Calculated properties

We ran DFT-r2SCAN on Ni12AlP3 in P4/mmm (at 12 GPa) and found that its lattice constant a is 3.417 Å, its lattice constant c is 13.66 Å, its density is 8.576 g/cm³, its mean distance to the nearest neighbour is 2.372 Å, its shortest distance from P to its first shell of neighbours is 2.335 Å and its longest distance from P to its first shell of neighbours is 2.460 Å.
We ran DFT-r2SCAN on Co3Ni3Ge2Si4 in Pm and found that its lattice constant a is 5.640 Å, its lattice constant b is 3.225 Å, its lattice constant c is 7.733 Å, its density is 7.233 g/cm³, its mean distance to the nearest neighbour is 2.313 Å and its β of the conventional cell is 94.79 °.
We ran r2SCAN+D3(BJ) on NbMo3Se6Te2 in P3m1 (-1.6% biaxial strain in the (0001) plane) and found that its lattice constant a is 3.344 Å, its lattice constant c is 26.59 Å, its density is 7.157 g/cm³, its mean distance to the nearest neighbour is 2.568 Å, its shortest distance from Mo to its first shell of neighbours is 2.522 Å and its longest distance from Mo to its first shell of neighbours is 2.699 Å.
We ran DFT-r2SCAN on CeRu2CP in Cmcm and found that its lattice constant a is 3.861 Å, its lattice constant b is 11.03 Å, its lattice constant c is 7.037 Å, its density is 8.537 g/cm³, its mean distance to the nearest neighbour is 2.145 Å and its shortest distance from Ce to its first shell of neighbours is 2.668 Å. When it is measured, a = 3.89 Å (on the paper's own axes).
When beta1-Cu3Al in Fm-3m (-0.5% uniaxial strain along [111]) is calculated with DFT-r2SCAN, the lattice constant a is 5.778 Å, the density is 7.493 g/cm³, the mean distance to the nearest neighbour is 2.492 Å, the shortest distance from Cu to its first shell of neighbours is 2.492 Å, the longest distance from Cu to its first shell of neighbours is 2.505 Å and the mean transverse strain is 0.081 %. Measurements on unstrained Cu3Al (β1, BiF3 type, Fm-3m) find a = 5.84 Å (listed for 300-600 C).
We ran r2SCAN+D3(BJ) on Zr2TiSe3Te3 in P3m1 (at 1.5 GPa) and found that its lattice constant a is 3.772 Å, its lattice constant c is 18.85 Å, its density is 6.077 g/cm³, its mean distance to the nearest neighbour is 2.725 Å, its shortest distance from Zr to its first shell of neighbours is 2.659 Å and its longest distance from Zr to its first shell of neighbours is 2.885 Å.
When SrCoPdO6 in P312 is calculated with DFT-r2SCAN, the lattice constant a is 5.024 Å, the lattice constant c is 5.375 Å, the density is 4.933 g/cm³ and the mean distance to the nearest neighbour is 1.921 Å.
We ran DFT-r2SCAN on Zr3AlN in Cmcm and found that its lattice constant a is 3.372 Å, its lattice constant b is 11.55 Å, its lattice constant c is 8.987 Å, its density is 5.973 g/cm³, its mean distance to the nearest neighbour is 2.395 Å and its shortest distance from Zr to its first shell of neighbours is 2.264 Å. In experiments on it, a = 3.369, b = 11.498, c = 8.982 Å (single crystal, single-crystal X-ray diffraction, on the paper's own axes).